First-principles data

Fe₄Ni (C2/m) by revPBE => magnetic moment per atom 2.11 μ_B/atom; vs experiment: Fe0.8Ni0.2 (alloy): saturation moment per atom 2.22 μB
B₄Al₄P₆SbAs (Imm2) by r2SCAN => formation energy per atom -0.19 eV atom⁻¹
(110)-oriented full-Heusler TiCo₂Sn surface, 8.5 Å thin film by PBEsol => N(E) within ~0.2 eV of EF 0.791 states/eV per atom, electron spin polarization in an energy window around EF 4.86 %, largest atomic spin magnetic moment 0.663 μB
TlIn₃N₄ (P3m1), cadmium substitutional on indium (site 2 of 3), 1 of 12 replaced by PET-OMat-S (machine-learned potential) => substitution energy E_sub 1.75 eV
shcherbinaite (V₂O₅), nanosheet, 2-layer stack by r2SCAN+D3(BJ) => VBM depth below vacuum 9.15 eV
(11-20)-oriented CdZnSeTe surface (P3m1), 4.3 Å thin film by HSE06@PBE => calculated band-gap energy 3.22 eV
ordered AuBr₀.₂₅Cl₀.₇₅ (Imm2) by PBE+D3(BJ) => density 7.937 g/cc, mean nearest-neighbour distance 2.330 Å, cell length a 6.824 Å, lattice constant b 6.912 Å, unit-cell parameter c 8.642 Å, mean separation ⟨d⟩ between chlorine and its 2 closest neighbors 2.316 Å
Sc₂Al₅InO₁₂ (R3) by MACE-MPA-0 (machine-learned potential) => mean atomic volume 9.9 Å^3/atom
shandite-type Co₃Sn₂S₂, neutral sulfur vacancy, periodic cell with 28 atoms by PBE => M_tot per cell 4 μB, largest atomic spin magnetic moment 0.775 μB
(11-20)-oriented Sn₂CGe surface (R3m), 3.9 Å thin film by PBEsol => electron affinity 4.09 eV
KHg₂ (Imma), neutral mercury vacancy, periodic cell with 24 atoms by PBEsol => N(E) within ~0.4 eV of EF 0.447 states/eV per atom
PdSn₄, slab model of the (110) surface, ~8 Å thick, outermost Sn replaced by Pb by r2SCAN => workfunction 3.95 eV
Sb3Ga3P2As4 (Cm) by rev-vdW-DF2 => mean atomic volume 24.3 Å^3/atom
(110)-oriented Hf₂TaNbC₄ surface (P4/mmm), 11.4 Å thin film by PBE => mean nearest-neighbour distance 2.208 Å, film thickness (nucleus to nucleus) 9.163 Å, smallest interatomic separation 2.073 Å
ordered Sn₀.₃₇₅Si₀.₆₂₅ (P-43m) by MS2 (remark: doubtful: it includes the strain energy of another functional's geometry) => formation energy per atom 0.19 eV atom⁻¹
Mg₂AlTaO₆ (Fm-3m) by HSE06@PBE => calculated band-gap energy 3.11 eV
(010)-oriented Cd₃SSe₂ surface (Imm2), 12.7 Å thin film by PBE => VBM depth below vacuum 5.81 eV
Zr₂TiNiSi₄ (Pm) by PBEsol => formation energy per atom -0.71 eV atom⁻¹
3R-WS₂ (R3m), nanosheet, 1 monolayer by HSE06@PBE => calculated lowest direct band-gap energy E_dir 2.446 eV; vs experiment: bulk WS2 (3R, R3m): smallest direct gap 2.06 eV (77 K, A exciton transition energy, exciton binding not added)
(110)-oriented FeNiB surface (Fmmm), 3.6 Å thin film by PBEsol => N(E) within ~0.2 eV of EF 0.964 states/eV per atom, electron spin polarization in an energy window around EF -48.07 %, largest atomic spin magnetic moment 2.461 μB
calcite-type AlBO3 (R-3c) by PBE => cell length a 4.506 Å, unit-cell parameter c 13.90 Å; vs experiment: a = 4.464, c = 13.745 Å (diffraction)
CuI (P3m1), nanosheet, 2-layer stack by HSE06 => VBM depth below vacuum 5.56 eV; vs experiment: CuI (F-43m): ionisation energy 6 eV (photoemission threshold)
Mn₂FeNi (P4mm) by PET-OMat-S (machine-learned potential) => formation energy per atom 0.01 eV atom⁻¹
Li5In4, (0001) film, about 9 Å thick ({111} on the underlying cubic axes), with Na for the outermost Li by PBEsol => mean nearest-neighbour distance 2.894 Å, geometric thickness (center to center of the outermost atoms) 8.761 Å, nearest-neighbour separation between a substitutional atom and the host film 3.128 Å
Sb₂SeTe₂ (R3m), nanosheet, 1 monolayer by r2SCAN+D4 (remark: doubtful) => electron affinity 4.57 eV
PbSi2GeSn2 (P3m1) by WC => N(E) within ~0.4 eV of EF 0.087 states/eV per atom
GdCuAs2 (P4/nmm), (100) surface, 7.9 Å film by r2SCAN (remark: doubtful) => N(E) within ~0.2 eV of EF 0.204 states/eV per atom, electron spin polarization in an energy window around EF 38.54 %
(110)-oriented TaWMo₂ surface (Fm-3m), 9.1 Å thin film by PBE => N(E) within ~0.2 eV of EF 0.752 states/eV per atom
ordered W₀.₅Mo₀.₅S₂ (P-6m2), indium substitutional on molybdenum, 1 of 4 replaced by LDA => calculated widest band gap in the vicinity of the Fermi level 0.445 eV, calculated HOMO-LUMO gap 0.000 eV; vs experiment: undoped W0.5Mo0.5S2 (alloy, P63/mmc): band gap 1.4 eV (photoluminescence at ambient conditions)
Pb3MgNb2O9 (P-3m1) by MACE-MPA-0 (machine-learned potential) => mean atomic volume 13.7 Å^3/atom
HfSnS3Se (Cm), sheet, 2 layers by PBE+D3(BJ) => cleavage energy Ecl 0.36 J/m2
RbNaH2O2 (Pm), under +1% of biaxial strain in the (001) plane (on the ordered crystal's own axes) by PBE => cell length a 4.339 Å, lattice constant b 4.171 Å, unit-cell parameter c 6.130 Å